When YRu2P2 [I4/mmm] (+2.25% shear strain between [100] and [001]) is calculated with PET-OMat-S (machine-learned potential), the lowest optical phonon at the zone centre (negative if imaginary) is 114.9 cm⁻¹. We ran WC on Ti3Ru4Al [Pmmm] (remark: doubtful: it includes the strain energy of another functional's geometry) and found that its formation energy is -0.77 eV/atom. When ordered CaTiSn0.5Si0.5O5 [C2] is calculated with rigid-ion Morse (force field) (remark: without LO-TO splitting), the highest zone-center phonon is 942 cm-1. We ran r2SCAN on MgTiAuCu [F-43m] and found that its density is 8.749 g/cm³, its mean distance to the nearest neighbour is 2.737 Å, its lattice constant a is 6.321 Å and its mean distance from the Cu site to its 8 nearest neighbours is 2.737 Å. When BaHBrCl [Pm] is calculated with r2SCAN, the lowest optical phonon at the zone centre (negative if imaginary) is 46.73 cm⁻¹, the mean electronic relative permittivity is 2.988 and the long-wavelength refractive index (mean over directions) is 1.729. We ran PBEsol on Ge3Pb2C3 [Fmm2] and found that its elastic Debye temperature is 347.2 K. When ordered Hg0.2Zn0.8Se0.6Te0.4 [Imm2] is calculated with PBEsol, the lowest optical phonon at the zone centre (negative if imaginary) is 22.71 cm⁻¹, the mean lattice thermal conductivity at 300 K is 2.531 W/(m K) and the mean lattice thermal conductivity at 300 K with a single isotope of each element is 2.581 W/(m K). We ran rVV10 on sulfur trioxide [P2_1/c] (remark: without LO-TO splitting) and found that its highest zone-center phonon is 1429 cm-1. When ordered ScTe0.5S0.5 [R3m] (+1% biaxial strain in the (11-20) plane) is calculated with r2SCAN, the lowest optical phonon at the zone centre (negative if imaginary) is 136.4 cm⁻¹. We ran PBEsol on Ba2Au2Sn [Immm] (-3% biaxial strain in the (100) plane) and found that its calculated band gap is 0.00 eV. We ran r2SCAN on tetragonal LaVO4 [I41/amd] and found that its lattice constant a is 7.467 Å, its lattice constant c is 6.543 Å, its density is 4.621 g/cm³, its mean distance to the nearest neighbour is 1.838 Å and its mean distance from La to its 8 nearest neighbours is 2.513 Å. In experiments on LaVO4 (I41/amd), a = 7.457, c = 6.548 Å (powder). When NbMoRh2Pt2Zn2 [C222] is calculated with r2SCAN, the density is 12.99 g/cm³, the mean distance to the nearest neighbour is 2.722 Å, the lattice constant a is 5.559 Å, the lattice constant b is 7.584 Å, the lattice constant c is 5.553 Å and the mean distance from the Mo site to its 12 nearest neighbours is 2.739 Å. We ran SCAN+rVV10 on Ca2Zn3La [P4/mmm] and found that its density of states within about 0.2 eV of the Fermi level is 0.801 states/eV per atom. We ran HSE06+D3(BJ) on vanadium dioxide [P6_3/mmc] and found that its volume is 10.0 Å³/atom. Experiment gives VO2 (P21/c) a volume of 9.79 Å³/atom (diffraction). We ran SCAN0 on ordered Sc0.6Al0.4N [R-3m] (+1% biaxial strain in the (0001) plane) and found that its calculated band gap is 2.58 eV. We ran PBEsol on Ga4Al2P3As3 [P-4m2] (+1.5% uniaxial strain along [100]) (remark: doubtful) and found that its static dielectric constant is 13.1.